First-principles data

monoclinic O4SrTe [P2/c, monoclinic] / PET-OMat-S+D3(BJ) (machine-learned potential) / average volume per atom: 15 Å3/atom; vs experiment: O4SrTe (Pbcn): volume 15.40 Å³/atom (295 K, diffraction)
W3Mo3Pt2 [P4mm], Pd substituting for Pt (next to 4 Mo and 8 W), 1 in 8 / r2SCAN / D(E) averaged from about 0.4 eV below to about 0.4 eV above EF: 0.768 states/eV per atom
monoclinic Hf3O12Pb4Ti [Pm, monoclinic] / DD-PBE0 / computed largest eigenvalue gap in the neighborhood of the Fermi level: 4.237 eV / computed E_gap (HOMO-LUMO): 4.237 eV
SrNiF6 [R-3m], (11-20) surface, 7.1 Å film / r²SCAN+rVV10 / ionization potential: 9.4 eV